Computed values

Zn2Zr4S (space group C2/m)
functional: r2SCAN
E_form: -0.69 eV atom⁻¹

Tl2AcPuO6 (space group C2/m)
functional: r2SCAN+U
E_form: -2.25 eV atom⁻¹

Rb2AgInAs2 (space group Ibam)
functional: r2SCAN+rVV10
E_form: -0.47 eV atom⁻¹

Fe3Mn3Si2 (space group R3m)
functional: r2SCAN
E_form: -0.20 eV atom⁻¹

Ga2CoZr (space group I4mm)
functional: r2SCAN
E_form: -0.51 eV atom⁻¹

Ag5Al2 (space group C2/m)
functional: r2SCAN
E_form: -0.03 eV atom⁻¹

ZnFe2Sc3 (space group P4/mmm)
functional: r2SCAN
E_form: -0.10 eV atom⁻¹

TiCdCs2S4 (space group Fddd)
functional: r2SCAN+rVV10
E_form: -1.41 eV atom⁻¹

PrNa3I6 (space group C2)
functional: r2SCAN+rVV10
E_form: -1.52 eV atom⁻¹

Zn4B2O7 (space group C2)
functional: r2SCAN
E_form: -1.91 eV atom⁻¹

Sc4Rh2PdIn (space group R-3m)
functional: r2SCAN
E_form: -0.83 eV atom⁻¹

MnSO3·3H2O (space group P2_12_12_1)
functional: r2SCAN+U+rVV10
E_form: -1.30 eV atom⁻¹

PuCuF6 (space group P-1)
functional: r2SCAN+U
E_form: -3.05 eV atom⁻¹

Mo6CaSe8 (space group R-3)
functional: r2SCAN
E_form: -0.83 eV atom⁻¹

Fe2Nb (space group Fd-3m)
functional: r2SCAN
E_form: -0.02 eV atom⁻¹
experimental value: Fe2Nb (P63/mmc): formation enthalpy = -61.505 kJ/mol, or -0.21249 eV/atom (298 K)

Ca5BaAs4 (space group C2/m)
functional: r2SCAN+rVV10
E_form: -1.29 eV atom⁻¹

Sc2Mg5Zr (space group I4/mmm)
functional: r2SCAN
E_form: 0.01 eV atom⁻¹

In3CuNi (space group Imma)
functional: r2SCAN
E_form: -0.09 eV atom⁻¹

Au2CaBa2 (space group P4/mbm)
functional: r2SCAN
E_form: -0.66 eV atom⁻¹

CuCo2Y3 (space group P4/mmm)
functional: r2SCAN
E_form: -0.14 eV atom⁻¹

GaNaPH (space group P3m1)
functional: r2SCAN
E_form: -0.45 eV atom⁻¹

Ti2Pd3Ag (space group P4/mmm)
functional: r2SCAN
E_form: -0.43 eV atom⁻¹

BaCaMnSe3 (space group Cmcm)
functional: r2SCAN+rVV10
E_form: -1.88 eV atom⁻¹

MoVKF6 (space group P312)
functional: r2SCAN+U
E_form: -2.93 eV atom⁻¹

Dion–Jacobson layered perovskite Ta3Ba2CsO10
functional: r2SCAN
E_form: -3.17 eV atom⁻¹

GaInZnPd (space group I4mm)
functional: r2SCAN
E_form: -0.27 eV atom⁻¹

Ga5NiSc (space group P4/mmm)
functional: r2SCAN
E_form: -0.47 eV atom⁻¹

Th5GeS4 (space group Immm)
functional: r2SCAN
E_form: -1.82 eV atom⁻¹

CaSr2Te3 (space group P-3m1)
functional: r2SCAN+rVV10
E_form: -2.00 eV atom⁻¹

W2GdTlO8 (space group P-3m1)
functional: r2SCAN
E_form: -2.50 eV atom⁻¹

Ag2Y (space group Imma)
functional: r2SCAN
E_form: -0.27 eV atom⁻¹
experimental value: Ag2Y (I4/mmm): formation enthalpy = -79.8 kJ/mol (high-temperature direct synthesis calorimetry)

PtPd4FeP (space group P4/mmm)
functional: r2SCAN
E_form: -0.40 eV atom⁻¹